With GGA-PBEsol, we obtain for the (11-20) surface of Ge2SiC (space group P3m1) (7.0 Å film) a calculated lowest direct bandgap of 0.440 eV.
Calculations on Mn₃Ge (space group No. 221) with WC yield a N(E) within ~0.2 eV of EF of 1.100 states/eV per atom, an average Fermi velocity of 1.877 10⁵ m/s, a spin polarisation near the Fermi level of 59.21 % and a largest atomic spin magnetic moment of 1.692 μB. Experiment gives Mn3Ge (P63/mmc) an ordered moment of 2.5 μB (for Mn, roughly, at 100 K, by neutron diffraction, on a powder).